Simulation summary

trigonal C1 Hf1 W1 (No. 156) by DFT (r2SCAN) => θD^el 406.4 K
tetragonal ordered Nb₀.₅Ta₀.₅Si (No. 123) by PET-MAD-S 1.6 (machine-learned potential) => wavenumber of the lowest-lying optical phonon at the Brillouin zone centre (negative if imaginary) -101.3 cm^-1
Ni by DFT-PBE => cell volume per atom 11 Å^3/atom [expt.: volume = 10.94 Å³/atom (diffraction)]
phenacite-type Ge₃N₄ by PET-OMat-S (machine-learned potential) => ΔHf -0.1 eV/atom [expt.: Ge3N4 (phase not stated): formation enthalpy = -15.7 kcal/mol (298 K)]
hexagonal ordered Sc₀.₇₅Ga₀.₂₅N (No. 186), using the In₃GaN₄ cell parameters by DFT-PBE => ⟨dNN⟩ 2.080 angstrom, mean distance d_avg of the 4 nearest atoms from the Sc site 2.157 angstrom
rhombohedral Mn4 O8 Sr1 (No. 166) by WC => cell volume per atom 12 Å^3/atom
orthorhombic Ag1 Cu1 S1 (No. 63), uniaxial strain ε = -1.2% along [100] by DFT-PBEsol => cell volume per atom 18 Å^3/atom [expt.: unstrained Ag1 Cu1 S1 (Cmcm): volume = 18.00 Å³/atom (diffraction)]
rhombohedral C1 Si6 Sn1 (No. 160), +0.5% (0001) biaxial strain by DFT-PBE => relative change in the (0001) interplanar spacing -0.253 %
InSn (P63/mmc) by WC => N(E) within ~0.2 eV of EF 0.527 states/eV per atom
tetragonal Fe3 P1 (No. 82), under uniaxial strain of +1% in the [001] direction, other dimensions fixed by DFT-PBEsol => net magnetic moment μ 1.3 μ_B/atom [expt.: unstrained Fe3 P1 (I-4): saturation moment per atom = 1.38 μB]
Cd2SnGeO6 (R3), +0.8% biaxial strain in the (0001) plane by DFT-PBE => theoretical minimum direct band gap 1.108 eV
Ge2SSe (Pmc21) by rVV10 => shear modulus (VRH average) 16.39 GPa, Hill-averaged Young's modulus 41.36 GPa, Hill-averaged Poisson ratio 0.262